DFT results

DFT (PBEsol) run on Ag5FCl4 (I4/mmm), +3% biaxial strain in the (100) plane finished: c = 5.356 Å, mass density = 5.599 g/cm³, mean distance to the closest neighbouring atom = 2.493 Å, d_min(F–first shell) = 2.376 Å, maximum first-shell bond length around fluorine = 2.678 Å, ε_zz (z normal to the (100) plane) = -4.242 %
PBE+D3(BJ) run on AuK2F4 (C2/m, No. 12) finished: average DOS within approximately ±0.2 eV of the Fermi level = 0.509 states/eV per atom
BLYP run on ZrNbFe2 (Amm2) finished: average DOS within approximately ±0.2 eV of the Fermi level = 1.316 states/eV per atom, average band velocity magnitude at E_F = 2.285 10⁵ m/s
SevenNet-l3i5 (machine-learned potential) run on In3AlP4 (P-43m, No. 215) finished: V/N = 25.0 Å^3/atom
PBE+U run on Zn2CoK3F9 (C2/m, No. 12) finished: a = 5.840 Å, b-axis length = 5.841 Å, c = 12.39 Å, β angle of the conventional unit cell = 90.00 degrees
MS2 run on CdMg5O6 (C2/m, No. 12), under biaxial strain of +1.5% in the (001) plane finished: V/N = 10.2 Å^3/atom
DFT (PBE) run on TiSrSi2 (Pmc21, No. 26) finished: minimum optical phonon frequency ω_min at the Γ point (imaginary modes negative) = 79.87 cm-1
DFT (r2SCAN) run on InAs, under biaxial strain of +2.25% in the (110) plane (remark: without LO-TO splitting) finished: top zone-centre optical mode = 204 cm-1 [expt.: unstrained InAs (F-43m): highest zone-centre phonon = 214.8 cm⁻¹]
B3LYP run on ScGe2SbTe5 (P3m1, No. 156) (remark: doubtful: the step to a band edge, which was taken from another method's bands, may not hold here) finished: calculated lowest direct bandgap = 1.130 eV
SevenNet-l3i5 (machine-learned potential) run on Mn3LaSi2 (P6/mmm, No. 191) finished: V/N = 16.2 Å^3/atom
hybrid DFT (HSE06) run on MgK2C2O6 (R-3m, No. 166) finished: calculated bandgap = 6.07 eV
PET-OMAD-S (machine-learned potential) run on ZrN (Fm-3m, No. 225), in the unit cell of TiN (remark: without LO-TO splitting) finished: top zone-centre optical mode = 752 cm-1
MACE-MPA-0 (machine-learned potential) run on Al2LuLaO6 (Imm2, No. 44) finished: V/N = 10.7 Å^3/atom
DFT (PBEsol) run on Ni4CaSrAs4 (C2/m, No. 12), uniaxial strain ε = +2% along [100] finished: a = 10.97 Å, b-axis length = 4.062 Å, c = 8.145 Å, mass density = 6.561 g/cm³, mean distance to the closest neighbouring atom = 2.498 Å, d_min(As–first shell) = 2.323 Å
GFN1-xTB (tight binding) run on PbSi2N4 (I-42d, No. 122) finished: elastic modulus C33 = 196.4 GPa, elastic modulus C44 = 79.53 GPa, ν_VRH = 0.294, polycrystalline longitudinal sound velocity = 6.053 km s⁻¹, transverse sound velocity v_t of the polycrystalline aggregate = 3.270 km s⁻¹, Debye temperature from elastic constants = 467.8 K
DFT (r2SCAN) run on AlGa5As6 (P3m1, No. 156) finished: a = 4.011 Å, c = 19.63 Å, mass density = 5.011 g/cm³, mean distance to the closest neighbouring atom = 2.453 Å